Within vdW-DF-C09, V3N2 (space group R-3c, no. 167) is found to have a near-Fermi-level density of states (DOS, window half-width ≈ 0.4 eV) of 0.695 states/eV per atom.

As measured, TiIr3 (Pm-3m) has a volume of 14.21 Å³/atom (diffraction). L12 TiIr3 (space group Pm-3m, no. 221) was studied in DFT-PBEsol, where its atomic volume equals 14.1 Å3/atom.

Cu2Ti3O8 (space group C2/m, no. 12) was studied in DFT-PBEsol (remark: not the ground state), where its maximum site-projected spin moment equals 0.593 Bohr magnetons.

Sc4CNO2 (space group I4/mmm) was studied in DFT (LDA), where its near-Fermi-level density of states (DOS, window half-width ≈ 0.4 eV) equals 0.205 states/eV per atom.

Within rev-vdW-DF2, LiO2Cl (space group P42/ncm, no. 138) is found to have a hole effective mass mh* harmonically averaged over directions of 4.563 mₑ.

LuAlHF5 (space group I4mm, no. 107) was studied in DFT-PBEsol, where its atomic volume equals 15.0 Å3/atom.

Within AM05, CsBC2F8(010) surface (space group P21/m, no. 11) (11.3 Å thick film) is found to have a conduction band minimum below the vacuum level of 0.55 eV.

SrZnO2(100) surface (space group Pnma, no. 62) (8.7 Å thick film) was studied in DFT-PBEsol (remark: doubtful: the cells may differ in a second way, such as a distortion that only some of them made, so their differences needn't come from the stated change), where its γ_surf equals 1.07 J/m^2.

When undoped RbCdCO3F (P-6c2) is measured, the band gap is 5.05 eV (powder, 295 K, UV-vis diffuse reflectance). A potassium-for-rubidium substitution in RbCdCO3F (space group P-6c2) (1 in every 6 substituted) was studied in DFT (r2SCAN), where its calculated largest spacing between adjacent energy levels near the Fermi level equals 3.713 eV and its calculated electronic gap between occupied and empty levels equals 3.713 eV.

Within HSE12, MgPt5Al2(100) surface (space group I4/mmm, no. 139) (8.0 Å thick film) (remark: doubtful: it includes the strain energy of another functional's geometry) is found to have a γ_surf of 1.80 J/m^2.

Within DFT-PBEsol, substitutional In on the Sn site (InSn) in UPt2Sn (space group P63/mmc, no. 194) (1 in every 8 substituted) is found to have a near-Fermi-level density of states (DOS, window half-width ≈ 0.4 eV) of 1.650 states/eV per atom, a spin polarization near the Fermi level of 40.49 %, a total magnetic moment per cell of 10.84 Bohr magnetons and a maximum site-projected spin moment of 1.165 Bohr magnetons.

Within r2SCAN+rVV10, a 2D form of Ag2CrBr6 (space group R-3, no. 148) (1L) is found to have a mean distance to the closest neighbouring atom of 2.575 Å, a separation of the outermost nuclei along the surface normal of 3.001 Å and a cell parameter a of 6.712 Å.

Within DFT-PBEsol, a neutral Ir-on-Ru antisite in RuIr3 (space group Pm-3m) (32-atom cell, Ru-rich) (remark: doubtful) is found to have a formation enthalpy of 0.24 eV.

A neutral Al-on-Zr antisite (14-fold site) in Zr3AlC (space group Cmcm) (30-atom cell, from the pure elements) was studied in DFT (r2SCAN), where its formation enthalpy equals 1.58 eV.

Hf4RhPd(010) surface (space group Cmmm, no. 65) (10.5 Å thick film) was studied in hybrid DFT (HSE06), where its near-Fermi-level density of states (DOS, window half-width ≈ 0.2 eV) equals 0.917 states/eV per atom.

In2Al3P4Sb(11-20) surface (space group R3m, no. 160) (6.1 Å thick film) was studied in DFT (LDA) (remark: doubtful: it includes the strain energy of another functional's geometry), where its γ_surf equals 0.90 J/m^2.

Within vdW-DF, a neutral Cs vacancy defect (VCs) (next to 4 As and 8 Cs) in Cs3As (space group P63cm, no. 185) (cell size N_atoms = 24) is found to have a calculated electronic gap between occupied and empty levels of 0.000 eV.

SrWO4 (space group C2/c, no. 15) was studied in TPSSh, where its calculated largest spacing between adjacent energy levels near the Fermi level equals 5.432 eV and its calculated electronic gap between occupied and empty levels equals 5.432 eV.

Ru3Ir(11-20) surface (space group P-6m2, no. 187) (8.1 Å thick film) was studied in DFT (r2SCAN), where its near-Fermi-level density of states (DOS, window half-width ≈ 0.2 eV) equals 1.365 states/eV per atom.

Within DFT (r2SCAN), a neutral N interstitial in BaCaIr2N2 (space group P-4m2) (24-atom cell, from the pure elements) is found to have a formation enthalpy of 1.30 eV.

Within hybrid DFT (HSE06), a neutral Cu-on-Al antisite in La2Cu3Al (space group P63/mmc) (36-atom cell, from the pure elements) (remark: doubtful: it includes the strain energy of another functional's geometry) is found to have a formation enthalpy of 1.06 eV.

MgCdHg4S6 (space group Cm, no. 8) was studied in DFT-PBEsol, where its hole effective mass mh* harmonically averaged over directions equals 0.161 mₑ, its shear modulus (VRH average) equals 16.15 GPa, its E_Hill equals 44.43 GPa, its ω_max(Γ) of the simulation cell equals 333.9 cm^-1, its energy relative to the composition-weighted average of CdHg2S3 and MgHg2S3 in their Cmc21 forms equals 0.903 meV per atom and its Poisson's ratio (Hill) equals 0.376.

Within HISS+SOC, La2InGa(110) surface (space group P4/mmm, no. 123) (10.7 Å thick film) (remark: doubtful: it includes the strain energy of another functional's geometry) is found to have a γ_surf of 0.88 J/m^2.

Within DFT (r2SCAN), a neutral Nb vacancy defect (VNb) (site 2 of 4) in TaNb4TiC3 (space group Cm, no. 8) (cell size N_atoms = 36) is found to have a near-Fermi-level density of states (DOS, window half-width ≈ 0.4 eV) of 0.464 states/eV per atom.

In the lab, undoped AgIn5Te8 (P-42m) shows a band gap of 1.11 eV (optical). Within hybrid DFT (HSE06), substitutional Cl on the Te site (ClTe) (next to 3 In) in AgIn5Te8 (space group P-42m, no. 111) (1 in every 16 substituted) is found to have a calculated largest spacing between adjacent energy levels near the Fermi level of 0.307 eV and a calculated electronic gap between occupied and empty levels of 0.000 eV.

The (001) surface of Cr2AgS4 (space group C2/m) (5.3 Å film) was studied in hybrid DFT (HSE06) (remark: doubtful), where its magnetic moment equals 0.21 μB/atom.

A neutral Sr-on-Y antisite (SrY) (site 1 of 3) in SrY3Zn4 (space group P4/mmm, no. 123) (cell size N_atoms = 32) was studied in DFT (r2SCAN), where its average outward movement of the atoms coordinating the defect site equals 0.109 Å and its displacement d_max of the most displaced host atom equals 0.109 Å.

A neutral Zr-on-Hf antisite in HfZrCr4 (space group F-43m) (24-atom cell) was studied in DFT (LDA), where its near-Fermi-level density of states (DOS, window half-width ≈ 0.4 eV) equals 0.829 states/eV per atom.

Within PET-OMAD-S+D3(BJ) (machine-learned potential), HfPt2S6 (space group R-3, no. 148) (remark: doubtful: it relaxed to a cell whose proportions differ from the given one's by over 8%) is found to have a C44 of 27.54 GPa and a Poisson's ratio (Hill) of 0.289.

A (11-20)-oriented film of NiAuSnSb (~10 Å thick, indexed on the ordered crystal's axes) was studied in DFT-PBEsol, where its cell parameter a equals 5.318 Å, its unit cell dimension b equals 7.134 Å, its mean distance to the closest neighbouring atom equals 2.564 Å and its separation of the outermost nuclei along the surface normal equals 8.284 Å.

A neutral Na-on-Tl antisite (NaTl) in Na2TlAs (space group P21/m, no. 11) (32-atom simulation cell, with respect to the elemental phases) was studied in DFT-PBEsol, where its formation enthalpy equals -0.18 eV.

A neutral Cd interstitial in Cd2OS (space group Pnma) (32-atom cell, from the pure elements) was studied in r2SCAN+D4, where its formation enthalpy equals 2.10 eV.